{"formula": "FePd4Zr", "sg": "F-43m, no. 216", "xc": "EAM (force field)", "average volume per atom [Å³ per atom]": 16}
{"formula": "FeGeSc2Si", "sg": "C2/m, no. 12", "xc": "SevenNet-0 (machine-learned potential)", "average volume per atom [Å³ per atom]": 17}
{"formula": "Cd2Pb4SSe4Te", "sg": "C2, no. 5", "xc": "DFT (PBEsol)", "remark": "doubtful: it relaxed to a cell whose proportions differ from the given one's by over 8%", "average volume per atom [Å³ per atom]": 27}
{"formula": "Cl3CrRb", "sg": "C2/c, no. 15", "xc": "r²SCAN+rVV10", "remark": "not the ground state", "average volume per atom [Å³ per atom]": 26}
{"formula": "A15 GaNb3", "xc": "DFT (r2SCAN)", "average volume per atom [Å³ per atom]": 17, "measured": "volume 17.21 Å³/atom (diffraction)"}
{"formula": "FeIr2", "sg": "P-3m1", "xc": "MACE-MPA-0 (machine-learned potential)", "average volume per atom [Å³ per atom]": 14}
{"formula": "GeNi6Sc2", "sg": "C2/m, no. 12", "xc": "DFT (PBEsol)", "average volume per atom [Å³ per atom]": 13}
{"formula": "Co2Hf2In", "sg": "P4/mbm, no. 127", "xc": "DFT (r2SCAN)", "average volume per atom [Å³ per atom]": 16}
{"formula": "CoCuIrRh", "sg": "P3m1, no. 156", "xc": "DFT (PBEsol)", "average volume per atom [Å³ per atom]": 13}
{"formula": "Au4Cd4In3Sn", "sg": "P-43m, no. 215", "xc": "DFT (r2SCAN)", "average volume per atom [Å³ per atom]": 23}
{"formula": "CaLi4Sc3", "sg": "Cmmm, no. 65", "xc": "DFT (PBEsol)", "average volume per atom [Å³ per atom]": 23}
{"formula": "RaPbTeO6", "sg": "P312", "xc": "DFT (r2SCAN)", "average volume per atom [Å³ per atom]": 17}
{"formula": "CCsO3", "sg": "R-3c, no. 167", "xc": "DFT (PBEsol)", "average volume per atom [Å³ per atom]": 23}
{"formula": "Ge", "sg": "C2/m, no. 12", "xc": "PET-OMat-S (machine-learned potential)", "average volume per atom [Å³ per atom]": 20, "measured": "Ge (Fd-3m): volume 22.64 Å³/atom (298 K, diffraction)"}
{"formula": "Ge2Mn2Tm", "sg": "I4/mmm, no. 139", "xc": "DFT (r2SCAN)", "remark": "doubtful", "average volume per atom [Å³ per atom]": 18}
{"formula": "GeMgPb2SSe3", "sg": "Pmm2, no. 25", "xc": "PET-OMat-S (machine-learned potential)", "average volume per atom [Å³ per atom]": 26}
{"formula": "F3In2O3TlW", "sg": "R3, no. 146", "xc": "hybrid DFT (HSE06)", "average volume per atom [Å³ per atom]": 19}
{"formula": "VPd", "sg": "P4/mmm", "xc": "MEAM (force field)", "average volume per atom [Å³ per atom]": 14}
{"formula": "Br4Fr3K", "sg": "Cmmm, no. 65", "xc": "PET-MAD-S 1.6+D3(BJ) (machine-learned potential)", "remark": "doubtful: it relaxed to a cell whose proportions differ from the given one's by over 8%", "average volume per atom [Å³ per atom]": 46}
{"formula": "KLiTe2Zn", "sg": "C2/m, no. 12", "xc": "SevenNet-0 (machine-learned potential)", "average volume per atom [Å³ per atom]": 31}
{"formula": "Pd5Se4", "sg": "P21/c, no. 14", "xc": "DFT (r2SCAN)", "average volume per atom [Å³ per atom]": 19}
{"formula": "Co4Fe3", "sg": "I4/mmm, no. 139", "xc": "DFT (PBEsol)", "average volume per atom [Å³ per atom]": 11}
{"formula": "CNNb2", "sg": "P63/mmc, no. 194", "xc": "SevenNet-0 (machine-learned potential)", "average volume per atom [Å³ per atom]": 11}
{"formula": "BaSb2Zn2", "sg": "Pnma, no. 62", "xc": "PET-OMAD-S (machine-learned potential)", "average volume per atom [Å³ per atom]": 27}